Calculated properties

orthorhombic Ga3As2Sb(010) slab in #44, 6.3 Å thick / PET-OMAD-S (machine-learned potential) / surface energy 0.66 J/m²
WC-type niobium(III) nitride / MACE-MPA-0 (machine-learned potential) / formation energy -1.09 eV per atom [experiment: NbN (phase not stated): formation enthalpy = -235.1 kJ/mol (298 K)]
monoclinic GaIn4As5 in #8, neutral Ga-on-In antisite (Ga_In) (site 3 of 4), 30-atom cell, chemical potentials of the pure elements / PBE (remark: doubtful) / formation energy -0.16 eV
cubic boron antimonide / PET-OMAD-S (machine-learned potential) / bulk modulus 99 GPa
AlInSe2, two-dimensional structure / HSE06@PBE / calculated band gap 2.76 eV
L10 PtNi(110) slab, 9.5 Å thick / PBEsol / mean distance to the nearest neighbour 2.566 Å / distance between the film's outermost nuclei 7.538 Å / shortest distance between two atoms 2.543 Å
tetragonal SnGe in #119, substitutional As impurity at the Ge site (As_Ge), 12.5% As doping, +1.5% biaxial strain in the (001) plane / PBE / density of states within about 0.4 eV of the Fermi level 0.171 states/eV per atom
CuAu-ordered Ga2AsP / GFN1-xTB (tight binding) / volume 23.2 Å³ per atom
Pb4CdSTe4 in R3m, (11-20) surface, 4.4 Å film / r2SCAN / electron affinity 3.52 eV
lautite (CuAsS) in #62, (010) surface plane, 7.5 Å thick / r2SCAN / calculated band gap 0.00 eV
tetragonal ZrHfGe2O8 in #82, neutral Ge monovacancy (V_Ge) (site 2 of 2), supercell of 24 atoms / HSE06@PBE / calculated widest gap near the Fermi level 3.586 eV / calculated gap between filled and empty levels 1.883 eV / net spin moment of the cell 4 μB / largest spin moment on one atom 0.424 μB
tetragonal PbSnBa2O6 in #87 / mBJ / mean electron effective mass 0.30 electron masses
CaSnF6 in R-3, In substituting for Sn, 1 in 4 / rSCAN / net spin moment of the cell 1 μB / largest spin moment on one atom 0.135 μB
rosiaite-type lead metaantimonate / MACE-MPA-0 (machine-learned potential) / formation energy -1.61 eV per atom
HfSiC2 in R3m, (11-20) surface, 6.6 Å film / PBEsol / electron affinity 3.05 eV
trigonal MoWSe4 in #164, substitutional Bi impurity at the Se site (Bi_Se) (site 2 of 4), with 12.5% bismuth / PBE+D3(BJ) (remark: doubtful) / net spin moment of the cell 0.140 μB / largest spin moment on one atom 0.109 μB
orthorhombic PtIrGeSi in #26, neutral interstitial N (N_i), 32-atom cell, chemical potentials of the pure elements / optB88-vdW (remark: doubtful: it includes the strain energy of another functional's geometry) / formation energy 2.70 eV
Na2ZnGeO4 in C2/m, Ga substituting for Zn, 1 in 4 / PET-OMat-S (machine-learned potential) / substitution energy 0.18 eV
rhombohedral Al4CuRu in #166, neutral Ru-on-Cu antisite (Ru_Cu), 24-atom cell, chemical potentials of the pure elements / PBEsol / formation energy -0.15 eV
CdHgPCl in R3m / PBE+D3(BJ) (remark: without LO-TO splitting) / highest zone-center phonon frequency 288 cm⁻¹
triclinic Ga3In2AsN4 in #1, substitutional Be impurity at the Ga site (Be_Ga) (site 1 of 3), substituted fraction x = 1/9 / PET-OMat-S (machine-learned potential) / substitution energy 0.20 eV
D023 ZrAl3 in I4/mmm / PBEsol / volume 17.1 Å³ per atom [experiment: volume = 17.28 Å³/atom (diffraction)]
zinc-blende aluminium nitride, substitutional Se impurity at the N site (Se_N), substituted fraction x = 1/27 / SevenNet-0+D3(BJ) (machine-learned potential) / substitution energy 4.03 eV
orthorhombic Ga2InP3(010) slab in #44, 5.9 Å thick / HSE06@PBE / electron affinity 4.95 eV
face-centered cubic nickel / LDA / net magnetic moment 0.64 μB per atom [experiment: saturation moment per atom = 0.6 μB (bulk)]
orthorhombic Cd2SSe(100) slab in #31, 6.3 Å thick / HSE06@PBE / calculated band gap 2.81 eV
tetragonal Sn2CaSrO6 in #121 / HSE06@PBE / calculated band gap 3.69 eV
orthorhombic Cd4Se3Te in #25 / Stillinger-Weber (force field) / volume 29.2 Å³ per atom
orthorhombic Ta3CN2(010) slab in #38, 13.8 Å thick / RPBE (remark: doubtful: it includes the strain energy of another functional's geometry) / surface energy 2.95 J/m²
trigonal Pt4SSe4Te3 in #156, neutral Se monovacancy (V_Se) (site 3 of 4), supercell of 36 atoms / PBE+D3(BJ) / mean outward shift of the defect site's first shell of neighbours -0.012 Å / largest shift of a host atom 0.146 Å
orthorhombic ZrHfSi2 in #31 / PBEsol / density of states within about 0.2 eV of the Fermi level 0.246 states/eV per atom
MnFeNi2 in Pmmm / SevenNet-0 (machine-learned potential) (remark: not the ground state) / formation energy 0.01 eV per atom